First-principles data

[DFT-PBEsol] Ag1 Cl7 Cs2 in I4/mmm, tetragonal, ε_[001] = +0.8%, uniaxial: lowest optical phonon at the zone centre (negative if imaginary) = 34.16 cm⁻¹
[DFT-PBEsol] Ge1 Ir1 Ti1 in P-6m2, hexagonal: lowest optical phonon at the zone centre (negative if imaginary) = 108.1 cm⁻¹
[DFT-r2SCAN] Ge1 O8 Si1 Sn2 in Cmm2, orthorhombic: lowest optical phonon at the zone centre (negative if imaginary) = 147.0 cm⁻¹, mean lattice thermal conductivity at 300 K = 19.61 W/(m K), mean lattice thermal conductivity at 300 K with a single isotope of each element = 20.25 W/(m K)
[DFT-PBEsol] Cu7 Pd1 in Fm-3m, cubic: lowest optical phonon at the zone centre (negative if imaginary) = 106.3 cm⁻¹, electron-phonon coupling constant λ = 0.095, electrons' mean free path at 300 K = 43.51 nm
[DFT-r2SCAN] Ge1 In4 S3 in I4/mmm, tetragonal: lowest optical phonon at the zone centre (negative if imaginary) = 52.69 cm⁻¹
[MEAM (force field)] Fe1 Mn3 Ni2 in P4/mmm, tetragonal, +3% biaxial (110) strain at constant perpendicular cell length: lowest optical phonon at the zone centre (negative if imaginary) = 117.5 cm⁻¹
[DFT-PBEsol] HfTiN2S in I4mm, +1% biaxial strain in the (001) plane: lowest optical phonon at the zone centre (negative if imaginary) = 66.04 cm⁻¹
[DFT-PBEsol] Ca1 La2 O6 V1 in R-3, rhombohedral: lowest optical phonon at the zone centre (negative if imaginary) = 92.03 cm⁻¹
[MACE-MPA-0 (machine-learned potential)] NbAu5 in Cmmm, -1.6% uniaxial strain along [001] (remark: doubtful: it relaxed to a cell whose proportions differ from the given one's by over 8%): lowest optical phonon at the zone centre (negative if imaginary) = 57.52 cm⁻¹
[DFT-r2SCAN] Fe1 Rh2 Ti3 in P4/mmm, tetragonal (remark: doubtful: the cells may be in different spin or electronic states, so their differences needn't come from the stated change): lowest optical phonon at the zone centre (negative if imaginary) = 59.72 cm⁻¹
[PET-OMat-S (machine-learned potential)] Cs2 Pb1 S1 Se3 Zn2 in Cm, monoclinic: lowest optical phonon at the zone centre (negative if imaginary) = 35.37 cm⁻¹
[DFT-PBEsol] Br1 La1 O4 Sb2 in P4/mmm, tetragonal: lowest optical phonon at the zone centre (negative if imaginary) = 48.69 cm⁻¹, mean electronic relative permittivity = 7.033, long-wavelength refractive index (mean over directions) = 2.652
[PET-OMAD-S (machine-learned potential)] Al1 Cu1 Hf1 in Immm, orthorhombic: lowest optical phonon at the zone centre (negative if imaginary) = -41.27 cm⁻¹
[PET-OMAD-S (machine-learned potential)] C2 Cd1 Ga1 V4 in P-6m2, hexagonal: lowest optical phonon at the zone centre (negative if imaginary) = 71.26 cm⁻¹
[DFT-r2SCAN] CsCl-type rhodium aluminide, ε_[110] = +1%, uniaxial: lowest optical phonon at the zone centre (negative if imaginary) = 278.0 cm⁻¹
[DFT (LDA)] Cs2 F5 Hg1 in P4/mmm, tetragonal: lowest optical phonon at the zone centre (negative if imaginary) = 48.19 cm⁻¹
[DFT-PBEsol] N2 Sc1 Y1 in P4mm, tetragonal: lowest optical phonon at the zone centre (negative if imaginary) = 71.86 cm⁻¹
[DFT-r2SCAN] Ba2Ag5LaSe5S in Cm, +1% biaxial strain in the (010) plane: lowest optical phonon at the zone centre (negative if imaginary) = 32.06 cm⁻¹, mean electronic relative permittivity = 6.909, long-wavelength refractive index (mean over directions) = 2.629
[DFT-PBEsol] Al2 As2 In1 P1 in I-4m2, tetragonal: lowest optical phonon at the zone centre (negative if imaginary) = 62.18 cm⁻¹
[DFT-r2SCAN] Mg2 S1 Se4 Zn3 in R3m, rhombohedral, +1.6% biaxial (10-10) strain at constant perpendicular cell length: lowest optical phonon at the zone centre (negative if imaginary) = 38.23 cm⁻¹
[SevenNet-0 (machine-learned potential)] Ba1 Sr3 Zn2 in P4mm, tetragonal, uniaxial strain ∥ [001]: +2%, transverse dimensions constant: lowest optical phonon at the zone centre (negative if imaginary) = 29.69 cm⁻¹
[DFT-r2SCAN] zinc-blende indium(III) nitride, under biaxial strain of +2.4% in the (001) plane: lowest optical phonon at the zone centre (negative if imaginary) = 429.4 cm⁻¹, mean lattice thermal conductivity at 300 K = 111.4 W/(m K), lattice thermal conductivity across the c axis at 300 K = 113.2 W/(m K), lattice thermal conductivity along the c axis at 300 K = 107.8 W/(m K), mean lattice thermal conductivity at 300 K with a single isotope of each element = 112.8 W/(m K); vs experiment: unstrained InN (P63mc): thermal conductivity 120 W/(m K) (295 K), thermal conductivity 1.2 W/(cm K); unstrained InN (wurtzite, P63mc): thermal conductivity 1 W/(cm K) (300 K)
[optB88-vdW] niobium ditelluride (NbTe2) in R3m, rhombohedral: lowest optical phonon at the zone centre (negative if imaginary) = 93.25 cm⁻¹
[DFT-PBEsol] Au1 Y2 Zn1 in Pm, monoclinic: lowest optical phonon at the zone centre (negative if imaginary) = 90.31 cm⁻¹
[PET-MAD-S 1.6 (machine-learned potential)] Mo1 O6 Ra2 Y1 in Fm-3m, cubic, under biaxial strain of -0.75% in the (001) plane: lowest optical phonon at the zone centre (negative if imaginary) = 65.64 cm⁻¹
[DFT-r2SCAN] L12 Fe3Pt in Pm-3m, +1.5% biaxial strain in the (111) plane: lowest optical phonon at the zone centre (negative if imaginary) = 137.3 cm⁻¹
[DFT-PBEsol] Ge1 In2 Te1 in I-42d, tetragonal, +1.6% biaxial (001) strain at constant perpendicular cell length: lowest optical phonon at the zone centre (negative if imaginary) = 40.39 cm⁻¹
[PET-OMAD-S (machine-learned potential)] Al1 Cu1 Se4 Sn1 in I-4, tetragonal, under biaxial strain of -2% in the (001) plane: lowest optical phonon at the zone centre (negative if imaginary) = 58.82 cm⁻¹
[DFT-r2SCAN] Ba2SrCa7Cd2 in I4mm: lowest optical phonon at the zone centre (negative if imaginary) = 36.53 cm⁻¹
[DFT-PBEsol] SrAuIn2Ge in I4mm, +0.5% uniaxial strain along [110]: lowest optical phonon at the zone centre (negative if imaginary) = 52.21 cm⁻¹
[HISS] LaCaAuAg in F-43m: lowest optical phonon at the zone centre (negative if imaginary) = 46.36 cm⁻¹
[DFT-PBEsol] C4 Hf1 Si1 Zr2 in P3m1, trigonal: lowest optical phonon at the zone centre (negative if imaginary) = 45.04 cm⁻¹, mean lattice thermal conductivity at 300 K = 28.30 W/(m K), lattice thermal conductivity across the c axis at 300 K = 37.47 W/(m K), mean lattice thermal conductivity at 300 K with a single isotope of each element = 30.24 W/(m K)